DFT results

YCuSnS3 in P21/m by r2SCAN → single-crystal elastic constant C44 9.5 GPa, single-crystal elastic constant C55 29.8 GPa, single-crystal elastic constant C66 29.0 GPa, single-crystal elastic constant C15 -7.5 GPa, single-crystal elastic constant C25 2.0 GPa, single-crystal elastic constant C35 -3.8 GPa
orthorhombic BaRh$_2$Sn$_2$ in Fddd by r2SCAN → ħω_p (intraband, unscreened) 2.69 eV, smallest principal value of unscreened ħω_p 2.52 eV, position of the lowest plasmon resonance 11.35 eV, −ε$_1$/ε$_2$ at 633 nm 0.00, percentage of solar radiation absorbed by an opaque slab 51 %, light transmittance τ$_v$ of a 10 nm layer 41 %
tetragonal LaAg$_4$Zn$_8$ in I4/mmm by r2SCAN → hyperbolic spectral bandwidth Δ(ħω) 0.00 eV, mean ε2 over 800–2500 nm (interband only, no Drude term) 52
CsKNa2S2 in P4mm by r2SCAN with spin–orbit coupling → spin splitting of the valence band 0.00 meV, spin-splitting energy ΔE (CB) 0.00 meV
orthorhombic MgHg$_2$Te$_3$ in Cmc2$_1$ by HSE06 → calculated bandgap 1.12 eV
CaO in P63/mmc by r2SCAN → mean atomic volume 13.8 Å³ per atom [experiment: CaO (Fm-3m): volume 13.94 Å³/atom (298 K, diffraction)]
tetragonal Ba$_3$Ga$_2$O$_6$ in I4/mmm by HSE06 → calculated direct band gap 2.94 eV, calculated SOC-corrected band gap 2.42 eV
Sr3Pa2ZrN6 in C2/m by r2SCAN → ε$_2$^inter(0.5 eV) 11, ε$_2$^inter(0.75 eV) 6.3, ε$_2$^inter(1 eV) 8.3, ε$_2$^inter(1.25 eV) 4.8, ε$_2$^inter(1.5 eV) 3.3, ε$_2$^inter(2 eV) 2.6
monoclinic LiBa$_2$B$_5$O$_{10}$ in P2$_1$/m by r2SCAN → bulk modulus divided by modulus of rigidity 2.23, speed of sound (longitudinal) 5.61 km/s, transverse wave speed c$_T$ 2.97 km/s, v$_m$ 3.32 km/s, Debye temperature θ$_D$ 436 K, glass limit of κ$_{lat}$ 1.3 W/m-K
RaMg2Sb2 in P-3m1 by r2SCAN+rVV10 → mean atomic volume 33.4 Å³ per atom
orthorhombic LaAg$_2$Zn$_5$ in Immm by r2SCAN → real part of the dielectric function at 633 nm -16, imaginary dielectric function ε$_2$(633 nm) 17
LiVPO4 in Cmcm by HSE06 → max abs(m) in V atomic spheres 2.26 μB